DFT results

When rhombohedral NiMoF6 (#148) is calculated with WC, the largest spin moment on one atom is 1.572 μB.
When NiWO4 (P2/c) is calculated with WC, the largest spin moment on one atom is 1.563 μB. Experimentally, NiWO4 (P2/c) has an ordered moment of 2.25 μB (for Ni, by neutron diffraction, on a single crystal).